| crystal | space group | case | functional | result | observed |
|---|---|---|---|---|---|
| wurtzite aluminium arsenide | #186 | - | SCAN | cell volume per atom 22.8 Å³/atom | AlAs (F-43m): volume = 22.67 Å³/atom (diffraction) |
| LaAlO$_{3}$ (lanthanum aluminum oxide) | #12 | - | PBE | mean distance between the aluminum site and the 4 closest atoms 1.850 angstrom | - |
| Zn2HgBeTe4 | Pm | under biaxial strain of +4.5% in the (001) plane | HSE06@PBE | calculated lowest direct band-gap energy E$_{dir}$ 1.295 eV | - |
| YIn$_{2}$N$_{3}$ | #164 | - | PBEsol | cell volume per atom 13.1 Å³/atom | - |
| Pd3Bi2Se2 | C2/m | - | PBE | cell volume per atom 22.7 Å³/atom | - |
| VNbSi$_{2}$ | #166 | - | PET-OMat-S (machine-learned potential) | elastic constant C$_{44}$ 95.31 GPa; polycrystalline Poisson's ratio ν (Hill average) 0.355; polycrystalline P-wave velocity 6.439 km s⁻¹; polycrystalline transverse sound velocity 3.049 km s⁻¹; Θ$_{D}$ (elastic) 406.5 K | - |
| NbSSe | #164 | ordering with P$\bar{3}$m1 symmetry, 10% of pairs unlike | PBE+D3(BJ) | calculated E$_{g}$ 0.00 eV | - |
| RbMnVF$_{6}$ | #74 | - | PBE+U | magnetic moment per atom 0.00 μ_B/atom | - |
| Al$_{2}$B$_{2}$N$_{3}$As | #160 | under 2 GPa pressure | PBE+D3(BJ) | a-axis lattice constant 2.744 angstrom; unit-cell edge length c 36.70 angstrom; density 4.008 g/cm³; nearest-neighbor distance averaged over all atoms 1.739 angstrom; minimum distance from As to its nearest neighbors 2.169 angstrom; longest As–neighbour distance in the first coordination sphere 2.169 angstrom | - |
| Pb$_{3}$ZrTi$_{2}$O$_{9}$ | #6 | - | PBEsol | minimum distance from O to its nearest neighbors 1.758 angstrom; longest O–neighbour distance in the first coordination sphere 2.222 angstrom | - |
| MgAg | #166 | - | LDA | density of states N(E) averaged over approximately E$_{F}$ ± 0.2 eV 0.316 states/eV per atom | - |
| cubic sodium metatantalate | - | under 16 GPa pressure | LDA | effective mass of electrons 0.36 m₀ | - |
| WTe$_{2}$ (tungsten(IV) telluride) | #31 | uniaxial [010] strain of +2% | PBE+D3(BJ) | density of states N(E) averaged over approximately E$_{F}$ ± 0.4 eV 0.318 states/eV per atom; ΔE vs. the undeformed cell 4.423 meV/atom; uniaxial normal stress (compression negative) 2.859 GPa | - |
| Re$_{2}$MoO$_{9}$ | #65 | - | PET-OMAD-S (machine-learned potential) | cell volume per atom 14.6 Å³/atom | - |
| CeCuSiH | #164 | - | PBE | wavenumber of the lowest-lying optical phonon at the Brillouin zone centre (negative if imaginary) 107.3 cm⁻¹ | - |
| MgZn$_{4}$O$_{5}$ | #156 | ordering with P3m1 symmetry, 20% of pairs unlike | PBEsol | E$_{form}$ -1.73 eV atom⁻¹ | - |